Simulation summary

When the lanthanum gallium selenide LaGaSe<sub>2</sub> in P2<sub>1</sub> ((001) plane strained biaxially by +3%, remaining dimensions unchanged) is calculated with TASK, the calculated band gap is 1.45 eV. We ran DFT-PBEsol on ordered Mo<sub>0.75</sub>W<sub>0.25</sub>Se<sub>3</sub> in R-3 and found that its energy of formation is -0.29 eV/atom. When ordered W<sub>0.5</sub>Mo<sub>0.5</sub>C in Pmm2 is calculated with DFT (LDA), the density of states within about 0.2 eV of the Fermi level is 0.188 states/eV per atom and the mean Fermi velocity is 5.263 10⁵ m/s. We ran DFT-r2SCAN on Sr<sub>4</sub>H<sub>3</sub>F<sub>5</sub> in P-43m and found that its hole mass (harmonic mean over directions) is 4.689 m_e, its shear modulus (Hill average) is 33.00 GPa, its Young's modulus (Hill average) is 83.51 GPa, its highest zone-centre vibration of the computed cell is 920.9 cm⁻¹, its energy of mixing from SrF2 and SrH2 in the Fm-3m structure is 2.982 meV/atom and its Poisson's ratio (Hill average) is 0.265. When N in Immm (at p = 3 GPa) is calculated with r2SCAN+D4, the calculated smallest direct gap is 7.426 eV. As measured, N2 (Pa-3) has an optical gap of 8.5 eV (film, 6 K, VUV absorption). We ran DFT (LDA) on the calcium iron arsenide CaFe<sub>2</sub>As<sub>2</sub> in P-3m1 (remark: not the ground state) and found that its net moment is 0.92 μB/atom. We ran MACE-MPA-0+D3(BJ) (machine-learned potential) on monoclinic wolframite NbScO<sub>4</sub> (uniaxial [001] strain of -1%) and found that its volume is 11.8 Å³/atom. We ran DFT-r2SCAN on ordered In<sub>0.25</sub>Ga<sub>0.25</sub>Al<sub>0.5</sub>Sb<sub>0.5</sub>As<sub>0.5</sub> in Cm (uniaxial [010] strain of +2.4%) (remark: without LO-TO splitting) and found that its top optical phonon is 335 cm-1. We ran WC on AuRb<sub>2</sub>Cs<sub>2</sub>IBr<sub>2</sub> in Cmmm and found that its energy of formation is -1.54 eV/atom. When intermetallic PtNi in R-3m is calculated with PBEsol+DMFT, the largest lasting moment of a d shell in the paramagnet is 0.522 μB, the largest instantaneous moment of a d shell is 1.054 μB and the mass enhancement of the quasiparticles is 2.393. We ran HSE06+D3 on 3R-GaSe ([11-20]–[1-100] shear strain: +1.5%) and found that its calculated band gap is 1.90 eV. As measured, unstrained GaSe (R3m) has a band gap of 2.1 eV (Photoluminescence). We ran optB86b-vdW on the lead germanide PbGe<sub>3</sub> in R3m and found that its volume is 28.4 Å³/atom. We ran HSE12s on Pb<sub>2</sub>BeSSe<sub>2</sub> in P-3m1 and found that its calculated band gap is 0.00 eV. We ran PET-OMat-S (machine-learned potential) on ordered PtGe<sub>0.5</sub>Si<sub>0.5</sub> in Pmn2<sub>1</sub> and found that its volume is 16.1 Å³/atom. When ZnSn2 in C2/m is calculated with r2SCAN+D3(BJ)-ATM, the calculated band gap is 0.00 eV. When orthorhombic InYO<sub>3</sub> ((010) plane strained biaxially by +0.8%) is calculated with DFT-PBEsol, the calculated band gap is 2.74 eV. Experimentally, unstrained InYO3 (P63cm) has a band gap of 3.8 eV (powder, diffuse reflectance edge). We ran SCAN0 on rock-salt NaBr in Fm-3m and found that its calculated band gap is 6.55 eV. As measured, it has a band gap of 7.5 eV (rock-salt, approximate). We ran SevenNet-l3i5 (machine-learned potential) on intermetallic VCrIr<sub>3</sub>Mn<sub>3</sub> in P-6m2 (uniaxial [11-20] strain of -2%) and found that its volume is 12.9 Å³/atom. We ran SOGGA11-X on the gold mercury aluminum sulfide AuHg<sub>2</sub>AlS<sub>4</sub> in I-42m and found that its calculated smallest direct gap is 2.763 eV. We ran vdW-DF3-opt1 on ordered Zn<sub>0.5</sub>Cd<sub>0.5</sub>Se in P3m1 (superlattice with a 3 + 3 repeat) and found that its calculated band gap is 0.47 eV. As measured, Zn0.5Cd0.5Se (alloy, F-43m) has a band gap of 2.1 eV (experimental value quoted from Adachi's 2009 compilation). When BaB<sub>2</sub>GeO<sub>6</sub> in R-3 is calculated with DFT-PBEsol, the calculated smallest direct gap is 4.588 eV. When the potassium lithium zinc selenide KLiZnSe<sub>2</sub> in I-4m2 is calculated with DFT-r2SCAN, the calculated band gap is 2.43 eV. We ran rSCAN on NaRbTeCl<sub>6</sub> in P312 (at the lattice parameters of RbNaTeBr<sub>6</sub>) and found that its calculated smallest direct gap is 3.419 eV. We ran HSE06+D3(BJ) on ordered CdNSe<sub>0.5</sub>S<sub>2.5</sub> in P1 and found that its density of states within about 0.4 eV of the Fermi level is 0.127 states/eV per atom and its energy of mixing from CdNSe3 and CdNS3 in the R-3 structure is -0.267 meV/atom. When Au2In2B in Immm is calculated with rVV10, the density of states within about 0.2 eV of the Fermi level is 0.307 states/eV per atom. When Au2In2S3Se in C2 is calculated with DFT-r2SCAN, the volume is 25.5 Å³/atom. When V<sub>3</sub>Hf<sub>3</sub>C<sub>5</sub>N in P4/mmm is calculated with HSE12 (remark: doubtful), the volume is 10.9 Å³/atom. We ran DFT-PBEsol on MnNi5 in Cmmm (+2.25% shear strain between [100] and [010]) and found that its lowest optical phonon at the zone centre (negative if imaginary) is 192.1 cm⁻¹. When Zr2AlC in R3m (on the lattice of Ti2AlC) is calculated with WC, the density of states within about 0.2 eV of the Fermi level is 0.681 states/eV per atom and the mean Fermi velocity is 3.139 10⁵ m/s. When intermetallic MnFe<sub>2</sub>Co<sub>3</sub> in P4/mmm ((110) plane strained biaxially by -1.2%) is calculated with DFT-r2SCAN, the volume is 11.3 Å³/atom. When intermetallic W<sub>3</sub>Zn<sub>2</sub>CdGa<sub>6</sub> in Fmmm is calculated with DFT-PBEsol, the energy of formation is 0.12 eV/atom. We ran DFT-PBEsol on the cesium sodium chromium chloride CsNaCrCl<sub>6</sub> in P312 (at the lattice parameters of CsNaMoCl<sub>6</sub>) and found that its net moment is 0.22 μB/atom.